optB88-vdW predicts that V3WSeTe7 [#6] (in the WMo3SeTe7 lattice) has a computed band gap of 0.0 eV.
GGA-PBE predicts that HfSiC2 [P63mc] has an electron effective mass m* of 0.49 m0.
PBE+D3(BJ) predicts that SrO [P4/nmm] has a directionally averaged hole effective mass (harmonic mean) of 1.466 m0.
r²SCAN gives NaNbO3 [R3m] (+0.8% biaxial strain in the (0001) plane) a volume of 13 Å³ per atom. In experiments on unstrained NaNbO3 (Pbcm), the volume is 11.89 Å³/atom (diffraction).
GGA-PBEsol gives 4H-ZnS a volume of 19 Å³ per atom. In the lab, it shows a volume of 19.81 Å³/atom (4-layer polytype, diffraction).
GGA-PBE predicts that YTi2CoH6 [Amm2] has a density of states N(E) averaged over approximately EF ± 0.2 eV of 0.470 states/eV per atom.
PET-OMat-S (machine-learned potential) gives TaRuBa2O6 [#225] (+1% [001] uniaxial strain) a volume of 14 Å³ per atom.
GGA-PBE gives rutile VO2 [P42/mnm] a total DOS at the Fermi energy of 0.456 states/eV per atom, a spin polarization P close to the Fermi level of 96.83 % and a max. atomic spin moment ms of 0.907 Bohr magnetons.
GGA-PBEsol predicts that rocksalt LaAs [#225] (remark: doubtful) has a density of states N(E) averaged over approximately EF ± 0.2 eV of 0.100 states/eV per atom.
GGA-PBE predicts that L11 PtCo [#166] (spin-polarized, FM) (remark: doubtful: it includes the strain energy of another functional's geometry) has a formation energy per atom of 0.0 eV/atom. Experiment gives PtCo (P4/mmm) a formation enthalpy of -26.8 kJ/mol (ordered).
GGA-PBE predicts that ordered Sn0.5Si0.5O2 [#30] (shear strain of +1.12% between the [001] and [010] directions) has an E(ε) − E(0) of 0.118 meV per atom and a σ_shear of 0.311 GPa.
GGA-PBEsol gives BaTeSe [Fmmm] (+1% biaxial strain in the (010) plane) a distance from tellurium to the furthest atom in its first coordination sphere of 2.766 Å and a relative change in the (010) interplanar spacing of -0.352 %.
r²SCAN predicts that α-NiS [P63/mmc] (started as P-3m1) has a density of states N(E) averaged over approximately EF ± 0.2 eV of 0.640 states/eV per atom and a Fermi-surface average of vF of 3.402 10⁵ m/s.
MACE-MPA-0 (machine-learned potential) predicts that Ge9Si5 [R3m] (-1.6% biaxial strain in the (0001) plane) has an E(ε) − E(0) of 6.225 meV per atom and an average of the two in-plane principal stresses (tension taken as positive) of -2.888 GPa.
r²SCAN+rVV10 gives β-BiI (+4.5% isotropic strain within the (001) plane) an electron effective mass m* of 0.17 m0. When BiI (C2/m) is measured, the electron mass is 0.15 m_e (2.6e+18 carriers per cm³, in the basal plane, Shubnikov-de Haas cyclotron mass).
PBE+D3(BJ) predicts that FeS [#129] (+1.6% isotropic strain within the (001) plane) (remark: without LO-TO splitting) has a highest Γ-point phonon frequency of 407 cm^-1.
r²SCAN gives GaSe [#140] (-1.2% [110] uniaxial strain) a volume of 24 Å³ per atom. Experiment gives unstrained GaSe (P63/mmc) a volume of 24.24 Å³/atom (diffraction).
MACE-MPA-0 (machine-learned potential) gives SnPd2Li [#225] a GH of 28.65 GPa, a modulus of elasticity (Hill average) of 78.01 GPa, a second-order elastic constant C11 of 105.6 GPa, a second-order elastic constant C12 of 87.72 GPa, a second-order elastic constant C44 of 59.18 GPa and a Poisson's ratio νH in the Hill approximation of 0.361.
GGA-PBEsol predicts that ordered PbSnTe0.5S0.5Se [#123] (+0.75% isotropic strain within the (100) plane) has a volume of 28 Å³ per atom.
SevenNet-l3i5+D3(BJ) (machine-learned potential) gives WSSe [#156] an energy per atom referenced to the P-6m2 atomic arrangement of 7.793 meV per atom.
HSE06@PBE predicts that AlGa5P5As [#8] (+1% equibiaxial strain in (001), other strain components zero) has a computed band gap of 1.2 eV.
GGA-PBE gives IrMoSiGe [#25] (at a pressure of 6 GPa) a density of states N(E) averaged over approximately EF ± 0.4 eV of 0.542 states/eV per atom.
GGA-PBEsol gives NiCoFe2 [#123] (+0.5% isotropic strain within the (001) plane) a density of states N(E) averaged over approximately EF ± 0.2 eV of 1.158 states/eV per atom, a Fermi-surface average of vF of 2.822 10⁵ m/s, a spin polarization P close to the Fermi level of 4.20 % and a max. atomic spin moment ms of 2.287 Bohr magnetons.
MACE-MPA-0 (machine-learned potential) predicts that SnZrPb2O6 [#160] (remark: without LO-TO splitting) has a highest Γ-point phonon frequency of 718 cm^-1.
optB88-vdW gives Li2PNbS6 [#146] (+1% [1-100] uniaxial strain) (remark: doubtful) a directionally averaged hole effective mass (harmonic mean) of 1.389 m0.
r²SCAN gives Mo2WNbS8 [#25] (-3% [010] uniaxial strain) a density of states N(E) averaged over approximately EF ± 0.4 eV of 0.225 states/eV per atom.
HSE06@PBE gives Li2S [#225] (in the Li2Se lattice) a computed direct band gap of 4.603 eV.
GGA-PBEsol predicts that PdNiSi2 [Pmn21] (-1.2% biaxial strain in the (010) plane) has a distance from nickel to the furthest atom in its first coordination sphere of 2.836 Å and a relative change in the (010) interplanar spacing of 1.162 %.
PET-OMAD-S (machine-learned potential) gives Al2ZnSe4 [#39] an energy per atom referenced to the I-4 atomic arrangement of 14.33 meV per atom.
LDA (VWN) predicts that ordered CuAl0.5Ga0.5O2 [#164] has a computed band gap of 1.4 eV. Experimentally, CuAl0.5Ga0.5O2 (alloy, R-3m) has a band gap of 2.84 eV (optical absorption).
PBE0@PBE predicts that HgZnS2 [P3m1] (at 3 GPa) has a computed band gap of 2.0 eV.
GGA-PBE gives LaNi3B [Imma] a magnetic moment of 0.0 μB/atom.